C$_4$H$_7$BrAtNS$_2$ (Cc) by r²SCAN -> theoretical electronic band gap 2.68 eV
Fe-Pt-Ni compound FePt$_3$Ni$_3$ (R3m) by EAM (force field) -> isotropic shear modulus μ (Hill approximation) 55.70 GPa, E$_{Hill}$ 151.8 GPa, c$_{11}$ 280.8 GPa, c$_{12}$ 154.4 GPa, c$_{13}$ 127.2 GPa, c$_{33}$ 279.3 GPa
V-Pd-Cu compound V$_2$PdCu (P4/mmm) by HSEsol -> theoretical electronic band gap 0.00 eV
Lu-Pd-In compound Lu$_4$Pd$_5$In (P4/mmm), in the unit cell of Sc$_4$Pd$_5$In by SevenNet-l3i5 (machine-learned potential) -> bulk modulus B 153 GPa
Al$_2$TeS$_4$ (C2/m), +1.5% shear, axes [010] and [100] by rev-vdW-DF2 -> hole conductivity effective mass (directional harmonic mean) 0.836 m_0, strain energy 0.130 meV atom⁻¹, shear stress 0.121 GPa
Mg2TaSe3 (P-3m1) by GGA-PBEsol -> density of states within about 0.2 eV of the Fermi energy 0.389 states/eV per atom, isotropic shear modulus μ (Hill approximation) 43.84 GPa, E$_{Hill}$ 111.8 GPa, c$_{11}$ 139.3 GPa, c$_{12}$ 47.19 GPa, c$_{13}$ 61.32 GPa
γ-CuI (F-43m) by LDA+U -> isotropic shear modulus μ (Hill approximation) 15.97 GPa, E$_{Hill}$ 43.37 GPa, c$_{11}$ 63.24 GPa, c$_{12}$ 44.76 GPa, c$_{44}$ 23.04 GPa; vs measured: C11 45.1 GPa (sphalerite), C12 30.7 GPa (sphalerite), C44 18.2 GPa (sphalerite)
MgBeMn$_4$Se$_6$ (magnesium beryllium manganese selenide) (P3m1) by GGA-PBEsol -> E$_{form}$ -0.41 eV/atom
WSSe (P3m1) by r²SCAN+D3(BJ) -> theoretical smallest direct gap 1.202 eV; vs measured: WSSe (alloy, P63/mmc): optical gap 1.77 eV (1 layer, micro-photoluminescence peak)
Ni-Cu-Sn compound Ni$_2$Cu$_2$Sn$_3$ (Amm2) by PET-OMat-S (machine-learned potential) -> lowest optical-branch frequency at the BZ center (negative for an imaginary mode) 52.39 cm-1
LiFeF$_6$ (lithium iron fluoride) (R-3) by PBEsol+SOC -> maximum local spin moment 2.322 μ_B, largest absolute orbital contribution to an atom's magnetic moment 0.002 μ_B
Ge$_3$Bi$_2$Se$_2$Te$_4$ (R3m) by DFT-LDA -> density of states within about 0.4 eV of the Fermi energy 0.221 states/eV per atom
TiS$_2$Br$_2$ (C2/m), in the unit cell of ZrS$_2$Br$_2$ by HSE06+D3 -> mean nearest-neighbor separation 2.347 Å, average nearest-neighbor distance at the 8-coordinate Ti site 2.596 Å
La$_2$RhCuB$_2$N$_2$ (P-4m2) by r²SCAN -> c$_{33}$ 246.3 GPa, c$_{44}$ 69.11 GPa, Hill-averaged Poisson ratio 0.308, polycrystalline longitudinal sound velocity 5.775 km/s, transverse wave speed c$_T$ in a polycrystalline solid 3.043 km/s, Debye temperature (elastic) 422.7 K
Ru-Co-Ir compound RuCoIr$_6$ (P4/mmm) by MACE-MPA-0 (machine-learned potential) -> V/N 14.0 Å³/atom
CoGe$_2$ (cobalt germanide) (P4$_2$/mnm) by RPA@r²SCAN -> total-energy difference E − E_I4/mcm 100.7 meV atom⁻¹
In$_7$N$_3$Sb$_2$As$_2$ (P1), 1.5 GPa by HSE -> theoretical electronic band gap 0.00 eV
Hf-Fe-Pt compound Hf$_4$Fe$_3$Pt (Pmmm), FM ordering by rMS-RPBEl -> magnetic moment per atom 0.23 μB/atom
Cd$_2$Pb$_3$Sn$_3$S$_8$ (cadmium lead tin sulfide) (Pmm2), +0.5% uniaxial deformation along [100] by r²SCAN -> lattice parameter a 4.107 Å, cell length b 11.61 Å, lattice constant c 8.205 Å, D$_{calc}$ 6.196 g/cc, mean nearest-neighbor separation 2.816 Å, minimum first-shell distance around Sn 2.791 Å
Ag-Ni compound Ag$_8$Ni (I4/mmm) by GGA-PBEsol -> D$_{calc}$ 10.67 g/cc, mean nearest-neighbor separation 2.778 Å, lattice parameter a 8.502 Å, lattice constant c 3.969 Å, average nearest-neighbor distance at the 12-coordinate Ag site 2.830 Å
La-Rh-Al compound La$_2$Rh$_3$Al (R-3m) by MACE-MPA-0 (machine-learned potential) (remark: without LO-TO splitting) -> highest Γ-point phonon frequency 273 cm-1
CoHfF$_6$ (cobalt hafnium fluoride) (R-3) by PET-OMat-S (machine-learned potential) -> c$_{44}$ 49.09 GPa, Hill-averaged Poisson ratio 0.160, polycrystalline longitudinal sound velocity 4.098 km/s, transverse wave speed c$_T$ in a polycrystalline solid 2.606 km/s, Debye temperature (elastic) 335.0 K
LaAlTiO$_5$ (lanthanum aluminum titanium oxide) (C2/c), ε$_{biax}$ = -1.5% in the (001) plane by HSE -> theoretical smallest direct gap 5.387 eV, hole conductivity effective mass (directional harmonic mean) 2.959 m_0, strain energy 5.266 meV atom⁻¹, mean biaxial stress (tension positive) -4.217 GPa
CaBe2Ge2-type YIr$_2$Si$_2$, +2.4% uniaxial deformation along [001] by r²SCAN -> mean ε$_{trans}$ -0.789 %